First-principles data

- MgPtAl3 (P21/m): DFT-r2SCAN resistivity times mean free path along worst axis 17.0 ×10⁻¹⁶ Ω m²
- AcFeHfO5 (C2/c): r²SCAN+U electrons per atom (filled shells, Fe 3d) 5.7, band centre from the valence band top (filled shells, Fe 3d) -4.89 eV, electrons per atom (filled shells, Ac 6d) 1.0, band centre from the valence band top (filled shells, Ac 6d) -2.57 eV, electrons per atom (filled shells, Ac 5f) 0.4, band centre from the valence band top (filled shells, Ac 5f) -1.97 eV
- Ni6SiSe2 (I4mm, no. 107): DFT-r2SCAN magnetisation 0.007 T, spin polarisation at Fermi level 9 %
- C13H13F2NO5 (P-1, no. 2): r²SCAN+rVV10 electron density of states mass 6.5 m_e, effective density of conduction states at 300 K 4.1e+20 per cm³, distance to the next conduction band 0.10 eV, hole mass 13 m_e, hole density of states mass 10 m_e, effective density of valence states at 300 K 7.9e+20 per cm³
- Co2Fe7 (P-3m1, no. 164): DFT-r2SCAN site moments (Co) 1.94 μB
- SnPt2Pd6 (C2/m, no. 12): DFT-r2SCAN absorption of a small sphere in water (400 to 700 nm) 17 μm²/μm³, absorption of a small sphere in water (700 to 1350 nm) 3.6 μm²/μm³
- InPt4Pr (F-43m, no. 216): DFT-r2SCAN mean Bader basin volume (Pr) 17.9 Å³, mean Bader basin volume (Pt) 19.2 Å³, mean Bader basin volume (In) 18.2 Å³
- Sc6Se2S3 (C2/m): DFT-r2SCAN permittivity at 633 nm (ε1) -6.9, permittivity at 633 nm (ε2) 13
- CuCoTa4 (P4/mcc, no. 124): DFT-r2SCAN quadrupole coupling size (Co) 6.25 MHz, highest NQR line (Co) 1.34 MHz, field gradient Vzz (Cu) 3.90 ×10²¹ V/m², field gradient's asymmetry (Cu) 0.00, quadrupole coupling size (Cu) 20.7 MHz, highest NQR line (Cu) 10.4 MHz
- GaBa3O (Pnma, no. 62): r²SCAN+rVV10 nearest neighbours (Ba–O) 2.72 Å, nearest neighbours (Ba–Ga) 3.32 Å
- Pd2Y5Te2 (Cmce, no. 64): r²SCAN+rVV10 interband ε2 (3 eV) 8.4, interband ε2 (5 eV) 8.2
- Ag2Sr3Ge4 (C2/m, no. 12): DFT-r2SCAN permittivity at 633 nm (ε1) 5.5, permittivity at 633 nm (ε2) 12
- Fe9Hf2Sc (R-3m, no. 166): DFT-r2SCAN nearest neighbours (Fe–Fe) 2.44 Å, nearest neighbours (Hf–Fe) 2.84 Å, nearest neighbours (Sc–Fe) 2.86 Å
- ZnRhCoZr (F-43m, no. 216): DFT-r2SCAN largest spin moment within a sphere 1.17 μB
- scotlandite (PbSO3): DFT-r2SCAN mean electron mass 0.76 electron masses
- La2O2S (P63/mmc, no. 194): r²SCAN shifted to the HSE06 gap refractive index at long wavelengths 2.16, electronic permittivity 4.65, refractive index at 589 nm 2.22, birefringence at long wavelengths 0.032, birefringence at 589 nm 0.035, Abbe number 26 [experimental value: La2O2S (P-3m1): refractive index = 2.21, electronic permittivity = 4.67]
- ReAg3Br6Cl2 (C2/m, no. 12): r²SCAN+rVV10 resistivity times mean free path along worst axis 143 ×10⁻¹⁶ Ω m², spin polarisation of current 100 %
- TiDySi (P4/nmm, no. 129): DFT-r2SCAN (remark: 4f moments left out) log moment slope with log volume 0.46, hydrostatic bulk modulus 94.9 GPa
- CsC3ON3 (P21/c): DFT-r2SCAN electrons per atom (filled shells, N 2p) 3.3, band centre from the valence band top (filled shells, N 2p) -4.33 eV
- beta-Ca2SiO4 (P21/c): DFT-r2SCAN elastic constant (C46) -6.1 GPa
- Ni5Sr2Si4 (C2/m, no. 12): DFT-r2SCAN mean Bader charge (Sr) 1.38 e, mean Bader charge (Ni) -0.56 e, mean Bader charge (Si) 0.01 e
- Mg2PtAg (Pmmm): DFT-r2SCAN interband ε2 (0.5 eV) 62, interband ε2 (0.75 eV) 39, interband ε2 (1 eV) 26, interband ε2 (1.25 eV) 17, interband ε2 (1.5 eV) 13, interband ε2 (2 eV) 8.5
- Co2Na5O5 (C2/c, no. 15): r²SCAN+U distance to the next valence band of its spin 0.00 eV
- SnSc4SbN (Cmcm, no. 63): DFT-r2SCAN resistivity times mean free path along worst axis 39.1 ×10⁻¹⁶ Ω m², spin polarisation of current 31 %